We ran PBEsol on Be2MnCo [Fm-3m] and found that its lattice parameter a is 5.248 angstrom, its density is 6.062 g/cm³, its average nearest-neighbour interatomic distance is 2.272 angstrom and its minimum nearest-neighbour distance is 2.272 angstrom.

We ran r²SCAN on Al3N2P [P3m1] and found that its D(E) averaged from about 0.4 eV below to about 0.4 eV above EF is 0.089 states/eV per atom.

When K₂MnTe₂ [Ibam, No. 72] is calculated with HSE06, the maximum local spin moment is 4.454 μ_B.

When a (001) slab of B27 TiSi (5.0 Å film) is calculated with PBE (remark: doubtful: it includes the strain energy of another functional's geometry), the surface energy per unit area is 2.46 J m⁻².

When Ge2MnTe4 [R3m] is calculated with rev-vdW-DF2, the net magnetic moment μ is 0.46 μB per atom.

We ran PBEsol on a (111) slab of NbCd₃ [Pm3̄m, No. 221] (12.2 Å film) and found that its theoretical electronic band gap is 0.00 eV.

We ran PBE on HfVO₄ [Pmc2₁, No. 26] and found that its atomic volume is 18.0 Å3/atom.

We ran PBE+D3(BJ) on a free-standing 2D crystal of TaSe₂ [P6₃/mmc, No. 194] (4 layers) and found that its WF is 5.41 eV. In experiments on TaSe2 (P63/mmc), the work function is 5.5 eV (film, 4 layers, in-situ ultraviolet photoemission).